With r2SCAN, we obtain for Ba(N3)2 in P21/m a calculated bandgap energy of 4.26 eV.
Calculations on La3CuGeSe7 in P63, No. 173 (based on the r²SCAN-rVV10 crystal structure) with HSE06 yield a calculated bandgap energy of 2.15 eV. Experiment gives La3CuGeSe7 (P63) a band gap of 2.0 eV (hexagonal, approximate value).
With r2SCAN+rVV10, we obtain for K2O2 in Cmce, No. 64 a ΔH_f of -1.23 eV/atom. Experiment gives it a formation enthalpy of -494.1 kJ/mol, or -1.28 eV/atom (298.15 K).
Calculations on CsCl-type TlBr in Pm-3m with PBE0 yield a zone-center TO phonon frequency of 23.0 cm^-1. Experimentally, it has a zone-centre TO phonon of 43 cm⁻¹ (table mostly at 300 K).
With HSE06, we obtain for stibnite Sb2S3 in Pnma, No. 62 (based on the r²SCAN-rVV10 crystal structure) a calculated bandgap energy of 1.82 eV. When it is measured, the band gap is 1.7 eV (antimonite).
With rVV10, we obtain for Mg2Si in Fm-3m, No. 225 a ΔH_f of -0.13 eV/atom. In the lab, it shows a formation enthalpy of -63.59 kJ/mol (cubic).
With PBE, we obtain for LiCaAlF6 (LiCAF) a unit-cell parameter a of 5.077 Å and a unit-cell parameter c of 9.756 Å. In the lab, it shows a = 5.008, c = 9.643 Å.
Calculations on Ca3Ga3TaSi2O14 in P321 with revPBE+D3 yield a ΔH_f of -2.63 eV/atom.
Calculations on jacobsite (MnFe2O4) with PBE+U yield a clamped-ion dielectric permittivity ε(∞) of 6.40.
With SCAN, we obtain for AlAs an elastic tensor component C33 of 117 GPa, an elastic tensor component C44 of 58.2 GPa and an elastic tensor component C66 of 58.2 GPa. Experimentally, AlAs (F-43m) has a C44 of 59.5 GPa (zinc blende, 300 K).
With r2SCAN+D4, we obtain for CuFeSe2 in P-42m, No. 111 a ΔH_f of -0.38 eV/atom.
With PBE, we obtain for YFe3 in R-3m a spin moment per Fe atom of 2.23 μB. In the lab, YFe3 (R-3m) shows an ordered moment of 1.77 μB (polycrystal, for Fe, 2 K, mean over Fe sites).
Calculations on omeiite (OsAs2) in Pnnm (on the r2SCAN structure) with HSE06 yield a calculated bandgap energy of 1.27 eV. When it is measured, the band gap is 0.9 eV (C18).
Calculations on cubic CsPbCl3 in Pm-3m with BEEF-vdW yield a ΔH_f of -1.71 eV/atom.
With PBE, we obtain for Cu3PS4 in Pmn21 a calculated E_g (direct) of 0.94 eV.
Calculations on Cr5Si3 in I4/mcm, No. 140 with rVV10 yield a volume per atom of 11.9 A^3/atom. In the lab, Cr5Si3 (I4/mcm) shows a volume of 12.18 Å³/atom (diffraction).
Calculations on wolframite-type MgMoO4 with r2SCAN+D3 yield a clamped-ion dielectric permittivity ε(∞) of 4.51.
Calculations on Ba6SbB3S12 in P21/c, No. 14 with AM05 yield a volume per atom of 25.2 A^3/atom. Experimentally, it has a volume of 25.59 Å³/atom (293 K, diffraction).
With HSEsol, we obtain for polydymite (Ni3S4) a spin moment per Ni atom of 1.27 μB.
Calculations on hexagonal CrSi2 with r2SCAN+rVV10 yield a cohesive energy per atom of 4.74 eV/atom.
With HSEsol, we obtain for beta-NaFeO2 a unit-cell parameter a of 5.644 Å, a unit-cell parameter b of 7.036 Å and a unit-cell parameter c of 5.345 Å. In experiments on it, a = 5.672, b = 7.136, c = 5.377 Å (diffraction, on the paper's own axes).
With PBE0, we obtain for delafossite CuCrO2 a calculated E_g (direct) of 4.28 eV. In experiments on it, the smallest direct gap is 3.24 eV (powder, 295 K, diffuse reflectance).
With PBE, we obtain for Lu5In3 in P63/mcm, No. 193 a volume per atom of 27.3 A^3/atom.
Calculations on orthorhombic PtGe with revPBE yield a ΔH_f of -0.46 eV/atom. In the lab, it shows a formation enthalpy of -91 kJ/mol (by direct synthesis calorimetry).